Simulation summary

Formula	Symmetry	System	Functional	Remark	Highest zone-center phonon frequency [cm⁻¹]	experiment
HfTe2	P63mc	-	rVV10	without LO-TO splitting	175	-
ZnCd2SeTe2	#44	-	Stillinger-Weber (force field)	without LO-TO splitting	290	-
In2Pd3Ni	#164	lattice parameters set to NiCu3In2 values	GGA-PBEsol	without LO-TO splitting	249	-
bcc SF6	Im-3m	at 8 GPa	HSE06+D3	without LO-TO splitting	932	-
RbNbO3 (rubidium niobate)	#99	-	GGA-PBEsol	without LO-TO splitting	844	-
ZnSe (zinc(II) selenide)	#156	lattice parameters set to ZnS values	HSE	without LO-TO splitting	293	unstrained ZnSe (zinc blende, F-43m): highest zone-centre phonon = 205 cm⁻¹ (powder, 300 K, Raman scattering)
Mo5Er	#123	-	PET-OMat-S (machine-learned potential)	without LO-TO splitting	244	-
SnAu5	#155	+0.75% strain applied along the [0001] axis	CHGNet 0.3.0 (machine-learned potential)	without LO-TO splitting	60	-
Zr2HfN	#5	-0.5% strain applied along the [100] axis	r²SCAN	without LO-TO splitting	509	-
famatinite-type Cu3AsSe4	-	-	GGA-PBEsol	without LO-TO splitting	224	-
AgInSn2	P4/mmm	+2.25% shear strain between [100] and [001]	HSE	without LO-TO splitting	105	-
SnCu2Sb	#166	lattice parameters set to Au2SnSb values	r²SCAN	without LO-TO splitting	101	-
CuBa2O3	#71	+1% strain applied along the [001] axis	GGA-PBEsol	without LO-TO splitting	454	-
ordered Cd0.5Mg0.5S0.25Te0.5Se0.25	#38	-	r²SCAN	without LO-TO splitting	297	-
Sn2CdPbSe4	#47	-	GGA-PBEsol	without LO-TO splitting	145	-
Ge2TeSe4S2	#5	-1% strain applied along the [010] axis	rVV10	without LO-TO splitting	289	-
In2K3Br5	#139	-	GGA-PBEsol	without LO-TO splitting	135	-
CsTaOBrCl3	P1	-	GGA-PBEsol	without LO-TO splitting	570	-
LaAgSi	I41md	-	MACE-MPA-0 (machine-learned potential)	without LO-TO splitting	259	-
GaCu5	#65	-	SevenNet-0 (machine-learned potential)	without LO-TO splitting	207	-
Pb4CGe3	Amm2	-	HSE	without LO-TO splitting	740	-
CdZnPtRh	#47	-	HSE	without LO-TO splitting	235	-
FeB-type HfSi	Pnma	-	r²SCAN	without LO-TO splitting	409	-
In2Al5Sb4As3	R3m	at 3 GPa	r²SCAN	without LO-TO splitting	387	-
C15 Cr2Nb	#227	+0.8% strain applied along the [001] axis	r²SCAN	without LO-TO splitting	407	-
ZrLiSe2	#164	+0.75% strain applied along the [0001] axis	r²SCAN	without LO-TO splitting	314	-
Ga2PdRuTi2	#187	P = 12 GPa	MACE-MPA-0 (machine-learned potential)	without LO-TO splitting	299	-
Ga3B4P7	#119	P = 3 GPa	MACE-MPA-0 (machine-learned potential)	without LO-TO splitting	526	-
Al3CoSc3Ge2	#189	+1.5% (10-10) biaxial strain, out-of-plane dimension fixed	GGA-PBEsol	without LO-TO splitting	377	-
AgLaTe	#129	-	HISS	without LO-TO splitting	145	-
Cu2SrSe2	#164	-	LDA	without LO-TO splitting	197	-
WTi2	#139	biaxially strained by -1.5% in the (001) plane	SevenNet-0 (machine-learned potential)	without LO-TO splitting	254	-